Computed values

* Cu2SiSe3 (space group Imm2): HSEsol (remark: doubtful) computed smallest valence-to-conduction band gap at the same k-point 0.663 eV
* ordered Cd0.25Zn0.75O (space group P3m1): PBEsol (remark: doubtful: the gap is so narrow that the bands may be crossed or inverted) computed smallest valence-to-conduction band gap at the same k-point 0.110 eV; vs experiment: Cd0.25Zn0.75O (alloy, P63mc): band gap = 2.46 eV (film, near-band-edge luminescence)
* Nb2MoS6 (space group R-3): r2SCAN+rVV10 DOS within ~0.2 eV of EF 0.527 states/eV per atom
* ScHBr2 (space group P63/mmc): HSE06+D3(BJ) computed smallest valence-to-conduction band gap at the same k-point 3.716 eV
* SrBa2As2O8 (space group R-3m): vdW-DF3-opt2 lowest zone-center optical phonon frequency (negative if imaginary) -47.08 cm⁻¹
* Ga2Ag3 (space group P-3m1): HSE06 heat of formation 0.0 eV per atom
* InGaAl2Sb4 (space group P-42m): r²SCAN (remark: doubtful) static dielectric constant κ 14
* BaMgZnGa2 (space group I-4m2), +2% uniaxial strain along [110]: r²SCAN DOS within ~0.2 eV of EF 0.419 states/eV per atom, energy difference ΔE with respect to the unstrained lattice 2.039 meV atom⁻¹, uniaxial stress (tension positive) 1.322 GPa
* Zr3SnSTe7 (space group P3m1): rev-vdW-DF2 heat of formation -0.9 eV per atom
* SnSbSe3 (space group R-3): mTASK (remark: doubtful: the gap is so narrow that the bands may be inverted) directionally averaged hole effective mass (harmonic mean) 0.181 m_0
* ordered Ge0.125Si0.875 (space group R3m): GFN1-xTB (tight binding) computed smallest valence-to-conduction band gap at the same k-point 1.105 eV
* AlAgMg2S4 (space group I-42m): PET-OMAD-S (machine-learned potential) C44 26.33 GPa, Poisson's ratio νH in the Hill approximation 0.356, polycrystalline longitudinal elastic wave velocity vl 5.454 km s⁻¹, speed of sound (shear waves, polycrystal) 2.582 km s⁻¹, Debye temperature from elastic constants 310.5 K
* antimony trioxide (Sb2O3) (space group Fdd2): DSH computed energy gap 5.3 eV; vs experiment: Sb2O3 (phase not stated): band gap = 4.2 eV
* MgSr2N6C6O6 (space group R-3): r²SCAN (remark: doubtful) electron band mass 1.87 m_0
* Ba4SbTe2Br (space group I4/mmm): r2SCAN+D3(BJ) mean atomic volume 42 Å3/atom
* FeNi6Sb (space group Cmmm): PET-OMat-S (machine-learned potential) lowest zone-center optical phonon frequency (negative if imaginary) 102.7 cm⁻¹